DFT results

Compound  Symmetry  Case  Theory  Remark  Result  observed
Ba2CrNiO6  P4/mmm  -  PBE  -  crystal density 6.109 g/cc; mean distance to the closest neighbouring atom 2.048 Å; length of lattice vector a 3.832 Å; cell parameter along the c axis 8.909 Å; mean bond length between the Cr site and its 6 nearest neighbours 1.875 Å  -
Al12 As1 Bi1 P6 Sb4  Cm  -  MACE-MPA-0 (machine-learned potential)  -  lowest Γ-point phonon frequency excluding acoustic modes (imaginary reported as negative) 64.34 1/cm  -
LaFeNi4  P-6m2  -  PBEsol  -  magnetization M 0.62 Bohr magnetons per atom  -
CuCrO2  C2/m  +2.4% uniaxial strain along [001]  r²SCAN  doubtful: the k-points may have missed a band edge, or a crossing of bands  reciprocal of the direction-averaged inverse hole effective mass 2.265 m_e  -
beta-gold monoselenide  -  C2/m starting geometry (form 1)  PBE  -  DOS near EF (about ±0.2 eV) 0.186 states/eV per atom  -
TlTaS3 (thallium tantalum sulfide)  Pnma  -  r²SCAN  -  length of lattice vector a 9.335 Å; unit-cell parameter b 3.520 Å; cell parameter along the c axis 14.46 Å; crystal density 6.732 g/cc; mean distance to the closest neighbouring atom 2.511 Å  a = 9.228, b = 3.503, c = 14.209 Å (diffraction, on the paper's own axes)
ordered WS1.25Se0.75  Pm  (001) plane strained biaxially by +3%, remaining dimensions unchanged  PBE+D3(BJ)  -  average electron effective mass 0.44 m_e  -
AlB2-type CaSi2  P6/mmm  -  SevenNet-l3i5 (machine-learned potential)  -  relative energy E_rel (reference: R-3m structure) 73.50 meV/atom  -